Relaxed structures from a DFT study of interstitial N in ZnSe (F-43m)

They can include metastable forms and reference structures, such as a clean host or a free molecule. Learned potentials proposed many of the starting structures, and made any amorphous part.

A periodic cell (NSe27Zn27, charge +3), relaxed in r2SCAN with forces of up to 0.22 eV/Å left:
55
Lattice="-8.4998 0 8.4998 0 8.4998 8.4998 -8.4998 8.4998 0" pbc="T T T"
Zn -2.914 3.017 0.204
Zn -5.679 8.46 2.825
Zn -5.634 2.803 2.861
Zn -0.209 3.025 2.928
Zn -2.921 5.815 2.915
Se -7.131 7.095 4.198
Se -9.922 9.89 4.222
Se -4.25 4.254 4.252
Zn -2.861 2.805 5.64
Zn -8.296 3.018 5.579
Zn -5.589 5.813 5.583
Zn -2.862 8.431 5.642
Zn -8.543 14.013 5.599
Zn -11.333 5.675 5.667
Zn -8.51 8.516 5.67
Zn -5.689 11.279 5.691
Se -7.042 4.436 7.039
Se -9.945 7.107 7.057
Se -4.203 7.089 7.132
Se -12.779 9.89 7.077
Se -7.085 9.877 7.088
Se -9.929 12.658 7.072
Zn -5.575 3.024 8.292
N -8.484 0.937 8.515
Zn -8.502 5.806 8.501
Zn -11.333 8.517 8.491
Zn -5.669 8.519 8.511
Zn -8.499 11.285 8.5
Zn -11.402 14.01 8.46
Zn -5.594 14.011 8.543
Zn -8.484 16.002 8.5
Se -15.817 10.249 9.682
Se -12.804 7.098 9.872
Se -7.055 7.106 9.945
Se -9.913 9.877 9.914
Se -4.215 9.887 9.923
Se -7.065 12.655 9.931
Se -9.963 4.439 9.962
Se -12.789 12.676 9.956
Se -10.045 15.287 10.045
Zn -5.667 5.675 11.334
Zn -8.49 8.518 11.33
Zn -11.312 11.274 11.313
Zn -11.332 16.969 11.336
Zn -8.456 14.01 11.402
Se -12.758 9.894 12.745
Se -15.546 12.678 12.712
Se -12.745 15.562 12.747
Se -9.87 7.092 12.799
Se -7.075 9.889 12.78
Se -9.953 12.674 12.791
Zn -14.156 16.972 14.156
Se -15.443 15.284 15.446
Se -12.705 12.672 15.549
Se -9.665 10.215 15.84

A periodic cell (NSe27Zn27, charge +2, atomic moments summing to 0.7 μB), relaxed in r2SCAN with forces of up to 0.23 eV/Å left:
55
Lattice="-8.4998 0 8.4998 0 8.4998 8.4998 -8.4998 8.4998 0" pbc="T T T"
Zn -2.873 2.98 0.173
Zn -5.706 8.474 2.796
Zn -5.635 2.804 2.864
Zn -0.176 2.995 2.894
Zn -2.907 5.793 2.894
Se -4.251 4.266 4.249
Se -7.129 7.107 4.2
Se -9.926 9.901 4.221
Zn -2.866 2.806 5.634
Zn -8.328 2.979 5.628
Zn -5.606 5.792 5.594
Zn -2.859 8.421 5.642
Zn -8.543 14.015 5.594
Zn -11.328 5.674 5.67
Zn -8.512 8.521 5.663
Zn -5.68 11.289 5.683
Se -7.043 4.435 7.044
Se -9.939 7.112 7.06
Se -4.213 7.097 7.131
Se -12.778 9.901 7.072
Se -7.083 9.889 7.083
Se -9.931 12.666 7.069
Zn -5.606 2.994 8.321
N -8.47 0.915 8.528
Zn -8.501 5.788 8.5
Zn -11.338 8.521 8.488
Zn -5.665 8.525 8.513
Zn -8.5 11.291 8.5
Zn -11.406 14.014 8.458
Zn -5.587 14.013 8.54
Zn -8.486 16.002 8.51
Se -15.787 10.238 9.709
Se -12.801 7.109 9.872
Se -7.059 7.112 9.94
Se -9.918 9.889 9.917
Se -4.217 9.9 9.927
Se -7.067 12.666 9.932
Se -9.957 4.434 9.958
Se -12.791 12.683 9.95
Se -10.056 15.282 10.053
Zn -5.67 5.679 11.33
Zn -8.487 8.524 11.333
Zn -11.317 11.29 11.321
Zn -11.338 16.982 11.339
Zn -8.459 14.014 11.409
Se -12.761 9.891 12.738
Se -15.549 12.684 12.71
Se -9.87 7.097 12.787
Se -7.074 9.901 12.781
Se -9.944 12.675 12.8
Se -12.747 15.563 12.752
Zn -14.16 16.983 14.158
Se -15.441 15.28 15.443
Se -12.698 12.674 15.555
Se -9.67 10.196 15.834

A periodic cell (NSe27Zn27, charge -1), relaxed in r2SCAN with forces of up to 0.19 eV/Å left:
55
Lattice="-8.4998 0 8.4998 0 8.4998 8.4998 -8.4998 8.4998 0" pbc="T T T"
Zn -5.652 5.651 0.105
Zn -2.623 0.177 2.79
Zn -5.652 2.86 2.847
Zn -5.66 8.409 2.852
Se -7.13 7.025 4.247
Se -4.192 4.244 4.258
Se -9.738 9.978 4.291
Zn -5.616 0.157 5.621
Zn -5.648 5.668 5.649
Zn -11.26 11.347 5.669
Zn -8.591 8.338 5.755
Zn -5.652 10.928 6.072
Se -7.12 4.265 7.016
Se -10.101 6.922 6.982
Se -9.717 12.716 7.021
Se -4.189 7.075 7.054
Se -12.654 9.927 7.086
Se -7.21 9.663 7.304
Zn -2.597 5.724 8.319
Zn -5.608 2.902 8.371
Zn -8.544 5.749 8.406
Zn -11.158 8.479 8.495
Zn -16.848 8.551 8.485
Zn -11.205 2.844 8.565
Zn -5.579 8.409 8.594
Zn -8.565 11.228 8.645
Se -12.595 12.847 9.59
Se -12.673 7.061 9.945
Se -7.1 7.051 9.927
Se -4.198 9.948 9.924
Se -15.422 9.953 9.907
Se -9.815 15.645 9.859
Se -9.777 4.243 9.974
Se -10.057 9.966 10.036
Se -7.128 12.743 9.965
Zn -5.356 5.902 11.077
Zn -8.52 8.575 11.254
Zn -11.248 5.661 11.359
Zn -16.793 11.355 11.367
Zn -8.621 14.123 11.369
Zn -12.254 11.751 11.722
N -13.71 13.017 12.422
Se -12.646 15.915 12.649
Se -7.127 9.982 12.735
Se -10.138 12.739 12.696
Se -9.766 7.033 12.768
Se -12.805 9.729 12.906
Se -15.358 12.445 13.084
Zn -12.214 13.771 13.7
Zn -8.617 11.429 14.082
Zn -11.181 8.442 14.184
Zn -16.777 14.174 14.182
Se -9.842 9.919 15.599
Se -15.416 15.622 15.584
Se -12.815 12.607 15.749

A periodic cell (NSe27Zn27, charge -1), relaxed in r2SCAN with forces of up to 0.16 eV/Å left:
55
Lattice="-8.4998 0 8.4998 0 8.4998 8.4998 -8.4998 8.4998 0" pbc="T T T"
Zn -5.641 5.67 0.074
Zn -5.643 2.86 2.848
Zn -11.168 8.628 2.81
Zn -5.637 8.471 2.875
Se -4.207 4.253 4.275
Se -7.104 7.071 4.268
Se -9.792 9.946 4.298
Zn -5.61 0.117 5.631
Zn -5.651 5.688 5.667
Zn -11.277 11.338 5.674
Zn -8.592 8.367 5.778
Zn -5.653 10.977 6.028
Se -10.08 6.951 7.016
Se -9.751 12.725 7.03
Se -7.101 4.278 7.05
Se -4.196 7.095 7.076
Se -12.692 9.945 7.096
Se -7.192 9.701 7.299
Zn -2.62 5.728 8.344
Zn -5.602 2.926 8.436
Zn -8.557 5.755 8.427
Zn -11.234 8.465 8.477
Zn -16.86 8.581 8.506
Zn -11.215 2.859 8.552
Zn -5.592 8.429 8.612
Zn -8.538 11.291 8.626
Se -12.562 12.847 9.653
Se -7.124 7.07 9.941
Se -15.444 9.979 9.936
Se -4.194 9.952 9.928
Se -9.816 15.653 9.87
Se -9.801 4.248 9.982
Se -12.695 7.07 9.965
Se -10.018 9.932 10.005
Se -7.104 12.766 9.97
Zn -5.429 5.868 11.093
Zn -8.507 8.563 11.335
Zn -11.265 5.664 11.364
Zn -16.852 11.352 11.403
Zn -11.625 11.454 11.4
Zn -8.574 14.171 11.378
N -13.833 12.886 12.3
Se -10.07 12.794 12.748
Se -12.659 15.847 12.677
Se -9.803 7.042 12.786
Se -7.106 9.989 12.762
Se -12.74 9.817 12.856
Se -15.454 12.46 13.086
Zn -12.376 13.563 13.501
Zn -8.582 11.432 14.12
Zn -11.227 8.471 14.176
Zn -16.81 14.185 14.194
Se -9.85 9.926 15.598
Se -15.449 15.635 15.599
Se -12.804 12.632 15.72

A periodic cell (NSe27Zn27, charge +3), relaxed in HSE06 with forces of up to 0.19 eV/Å left:
55
Lattice="-8.4998 0 8.4998 0 8.4998 8.4998 -8.4998 8.4998 0" pbc="T T T"
Zn -2.954 3.047 0.242
Zn -5.639 2.813 2.856
Zn -2.922 5.806 2.913
Zn -5.642 8.4 2.859
Zn -0.245 3.055 2.969
Se -7.139 7.087 4.203
Se -9.925 9.888 4.229
Se -4.25 4.255 4.251
Zn -8.256 3.048 5.537
Zn -2.858 2.815 5.644
Zn -5.588 5.804 5.58
Zn -2.917 8.363 5.584
Zn -8.532 14.007 5.6
Zn -11.328 5.684 5.671
Zn -8.502 8.517 5.675
Zn -5.689 11.266 5.691
Se -7.045 4.436 7.044
Se -9.942 7.115 7.059
Se -4.209 7.08 7.14
Se -12.774 9.887 7.074
Se -7.089 9.886 7.091
Se -9.928 12.668 7.072
Zn -5.533 3.054 8.255
N -8.476 0.965 8.524
Zn -8.5 5.812 8.5
Zn -11.326 8.517 8.497
Zn -5.675 8.519 8.502
Zn -8.5 11.294 8.499
Zn -11.401 14.005 8.469
Zn -5.595 14.003 8.53
Zn -8.49 16.012 8.509
Se -15.836 10.237 9.663
Se -12.798 7.087 9.86
Se -7.058 7.115 9.942
Se -9.908 9.885 9.91
Se -4.221 9.886 9.923
Se -7.067 12.664 9.929
Se -9.955 4.439 9.957
Se -12.793 12.671 9.964
Se -10.052 15.296 10.054
Zn -5.672 5.687 11.329
Zn -8.497 8.518 11.324
Zn -11.311 11.265 11.31
Zn -11.339 16.977 11.342
Zn -8.466 14.003 11.402
Se -12.764 9.881 12.737
Se -15.537 12.671 12.709
Se -12.746 15.563 12.749
Se -9.861 7.08 12.791
Se -7.073 9.886 12.774
Se -9.96 12.667 12.796
Zn -14.156 16.975 14.156
Se -15.445 15.298 15.447
Se -12.699 12.665 15.54
Se -9.624 10.209 15.878

A periodic cell (NSe27Zn27, charge +2, net moment 1 μB), relaxed in HSE06 with forces of up to 0.25 eV/Å left:
55
Lattice="-8.4998 0 8.4998 0 8.4998 8.4998 -8.4998 8.4998 0" pbc="T T T"
Zn -2.876 2.985 0.192
Zn -5.695 8.466 2.804
Zn -5.635 2.806 2.865
Zn -0.194 3.002 2.898
Zn -2.908 5.798 2.894
Se -4.251 4.273 4.249
Se -7.131 7.109 4.192
Se -9.926 9.9 4.222
Zn -2.867 2.807 5.632
Zn -8.31 2.985 5.623
Zn -5.607 5.798 5.593
Zn -2.874 8.411 5.626
Zn -8.533 14.011 5.589
Zn -11.326 5.678 5.673
Zn -8.512 8.521 5.663
Zn -5.68 11.288 5.684
Se -7.042 4.442 7.043
Se -9.938 7.115 7.063
Se -4.206 7.099 7.131
Se -12.779 9.9 7.071
Se -7.084 9.889 7.084
Se -9.933 12.673 7.067
Zn -5.6 3.001 8.305
N -8.468 0.922 8.53
Zn -8.499 5.791 8.5
Zn -11.338 8.522 8.488
Zn -5.666 8.525 8.512
Zn -8.5 11.296 8.5
Zn -11.411 14.01 8.467
Zn -5.581 14.006 8.528
Zn -8.487 15.999 8.511
Se -15.786 10.217 9.71
Se -12.808 7.108 9.869
Se -7.061 7.116 9.939
Se -9.916 9.889 9.915
Se -4.22 9.899 9.928
Se -7.065 12.674 9.932
Se -9.957 4.445 9.959
Se -12.802 12.672 9.955
Se -10.056 15.294 10.057
Zn -5.672 5.683 11.328
Zn -8.488 8.526 11.333
Zn -11.316 11.287 11.32
Zn -11.343 16.987 11.343
Zn -8.47 14.006 11.417
Se -12.762 9.888 12.738
Se -15.546 12.672 12.698
Se -9.868 7.098 12.794
Se -7.073 9.899 12.78
Se -9.949 12.662 12.813
Se -12.746 15.56 12.751
Zn -14.155 16.986 14.153
Se -15.441 15.294 15.443
Se -12.683 12.661 15.552
Se -9.665 10.175 15.838

A periodic cell (NSe27Zn27, charge +3), relaxed in DD-RSH-CAM with forces of up to 0.26 eV/Å left:
55
Lattice="-8.4998 0 8.4998 0 8.4998 8.4998 -8.4998 8.4998 0" pbc="T T T"
Zn -2.952 3.05 0.251
Zn -5.677 8.435 2.825
Zn -5.642 2.813 2.853
Zn -2.931 5.822 2.923
Zn -0.255 3.058 2.966
Se -7.143 7.096 4.195
Se -9.924 9.89 4.228
Se -4.25 4.251 4.251
Zn -8.248 3.05 5.539
Zn -2.854 2.816 5.647
Zn -5.579 5.82 5.571
Zn -2.873 8.401 5.628
Zn -8.527 14 5.587
Zn -11.33 5.686 5.67
Zn -8.501 8.514 5.675
Zn -5.684 11.256 5.684
Se -7.042 4.454 7.039
Se -9.944 7.115 7.057
Se -4.201 7.089 7.144
Se -12.775 9.889 7.075
Se -7.089 9.886 7.091
Se -9.923 12.677 7.076
Zn -5.537 3.056 8.245
N -8.479 0.942 8.521
Zn -8.5 5.813 8.5
Zn -11.327 8.514 8.499
Zn -5.674 8.516 8.502
Zn -8.5 11.292 8.5
Zn -11.413 13.999 8.475
Zn -5.582 13.996 8.526
Zn -8.49 15.981 8.508
Se -15.855 10.22 9.644
Se -12.807 7.097 9.857
Se -7.056 7.115 9.944
Se -9.909 9.886 9.911
Se -4.219 9.887 9.923
Se -7.071 12.673 9.925
Se -9.961 4.458 9.962
Se -12.803 12.658 9.969
Se -10.06 15.292 10.063
Zn -5.67 5.686 11.33
Zn -8.498 8.515 11.325
Zn -11.317 11.255 11.316
Zn -11.339 16.978 11.343
Zn -8.47 13.996 11.415
Se -12.761 9.862 12.74
Se -15.531 12.659 12.699
Se -12.746 15.568 12.749
Se -9.857 7.09 12.8
Se -7.073 9.887 12.775
Se -9.967 12.655 12.805
Zn -14.154 16.977 14.155
Se -15.434 15.293 15.437
Se -12.69 12.653 15.533
Se -9.612 10.191 15.89

A periodic cell (NSe27Zn27, charge +2, net moment 1 μB), relaxed in DD-RSH-CAM:
55
Lattice="-8.4998 0 8.4998 0 8.4998 8.4998 -8.4998 8.4998 0" pbc="T T T"
Zn -2.876 2.983 0.203
Zn -5.725 8.483 2.776
Zn -5.64 2.816 2.86
Zn -0.207 3.004 2.901
Se -4.251 4.277 4.248
Se -7.136 7.118 4.188
Se -9.933 9.905 4.225
Zn -2.862 2.817 5.637
Zn -8.299 2.982 5.625
Zn -5.604 5.811 5.59
Zn -8.527 14.007 5.577
Zn -11.324 5.674 5.675
Zn -2.844 8.432 5.656
Zn -8.511 8.524 5.663
Zn -5.674 11.278 5.678
Se -7.043 4.455 7.041
Se -9.94 7.118 7.06
Se -4.203 7.109 7.136
Se -12.774 9.905 7.066
Se -7.084 9.893 7.083
Se -9.926 12.687 7.074
Zn -5.599 3.005 8.29
N -8.465 0.893 8.533
Zn -8.5 5.793 8.501
Zn -11.337 8.524 8.488
Zn -5.667 8.529 8.512
Zn -8.5 11.298 8.499
Zn -11.424 14.006 8.473
Zn -5.568 14 8.522
Zn -8.488 15.95 8.51
Se -15.808 10.209 9.688
Se -12.812 7.119 9.864
Se -7.058 7.118 9.941
Se -9.917 9.893 9.915
Se -4.223 9.904 9.934
Se -7.074 12.688 9.924
Se -9.958 4.455 9.959
Se -12.805 12.663 9.959
Se -10.07 15.289 10.07
Zn -5.673 5.68 11.327
Zn -8.488 8.528 11.332
Zn -11.322 11.278 11.326
Zn -11.348 16.988 11.348
Zn -11.41 5.811 11.396
Zn -8.477 14.001 11.43
Se -12.764 9.858 12.735
Se -15.54 12.664 12.695
Se -9.864 7.109 12.797
Se -7.067 9.904 12.775
Se -9.951 12.651 12.818
Se -12.746 15.555 12.753
Zn -14.152 16.988 14.149
Se -15.427 15.288 15.429
Se -12.68 12.65 15.547
Se -9.641 10.158 15.862
